| Crystal | Symmetry | System | lab value | Theory | Remark | Calculated smallest direct gap [eV] |
|---|---|---|---|---|---|---|
| Al2PAs | R3m | - | - | PBE+D3 | - | 2.155 |
| PbZnSSe | #156 | uniaxial [0001] strain of +3% | - | GW (G0W0 from PBEsol) | - | 1.119 |
| InGa5N6 (indium gallium nitride) | #8 | -1% (001) biaxial strain | - | HSE06@PBE | - | 2.520 |
| Cu6Hg3As4S12 | R3 | - | - | HSE06 hybrid DFT | - | 1.181 |
| Ga3Nb3N8 (gallium niobium nitride) | #6 | - | - | HSE06@PBE | - | 3.334 |
| AlB2N3 | #38 | P = 1 GPa | - | rev-vdW-DF2 | - | 3.079 |
| ferroelectric LiNbO3 | - | Cc input geometry | smallest direct gap = 4.0 eV (single crystal, 298 K, direct transition) | GGA-PBE | - | 3.587 |
| Cu2InGaO4 (copper indium gallium oxide) | #187 | uniaxial [0001] strain of +0.75% | - | BLYP+D3(BJ) | - | 0.743 |
| Pb2SbNbO6 | Amm2 | +2.4% biaxial strain in the (001) plane | - | HSE06@PBE | - | 2.818 |
| CaZnSeTe | #160 | - | - | GGA-PBEsol | - | 1.242 |
| PbSb2Te4 | - | 2D sheet | - | GGA-PBE | - | 1.055 |
| Ba2OTe | P3m1 | at 1.5 GPa | Ba2OTe (P4/nmm) at ambient pressure: band gap = 2.93 eV (single crystal, optical absorption edge) | GGA-PBE | - | 1.203 |
| ScAlO3 (scandium aluminum oxide) | #140 | - | - | HSEsol | - | 4.449 |
| tetragonal ZrO2 | - | -1.2% (110) biaxial strain | ZrO2 (tetragonal, P42/nmc): smallest direct gap = 5.87 eV (film, nanostructure, 5 nm layers in Al2O3 nanolaminate, Al2O3 absorption subtracted, optical transmission and reflection) | GW (G0W0 from PBE) | - | 5.511 |
| GaPO4 | #82 | - | GaPO4 (P3121): band gap = 7.1 eV | SCAN | - | 5.687 |
| ScTaO4 (scandium tantalum oxide) | #7 | P = 12 GPa | - | PBE0 | - | 5.929 |
| Nb2O5 (niobium oxide) | #139 | - | Nb2O5 (orthorhombic, Pbam): band gap = 3.5 eV | GW (G0W0 from PBEsol) | - | 2.296 |
| Ge2As2Te5 | #164 | -2.4% (0001) biaxial strain | - | HSE06@PBE | - | 0.563 |
| HfSnO4 (hafnium tin oxide) | #8 | - | - | rSCAN | - | 3.523 |
| rock-salt SrS | - | - | smallest direct gap = 4.83 eV (NaCl type, single crystal, 2 K, direct gap at X point) | HSE06 hybrid DFT | - | 4.500 |
| nitratine (NaNO3) | - | +0.75% shear, axes [0001] and [11-20] | - | HSE06@PBE | - | 5.501 |
| InGaAl2N4 (indium gallium aluminum nitride) | #121 | - | - | HSE06@PBE | - | 2.927 |
| ordered Sc0.8Al0.2N | #166 | - | - | GGA-PBEsol | doubtful: the gap is so narrow that the bands may be crossed or inverted | 1.254 |
| Pb2SrCl6 | I4/mmm | on the lattice of Pb2CaCl6 | - | HSE06@PBE | - | 4.093 |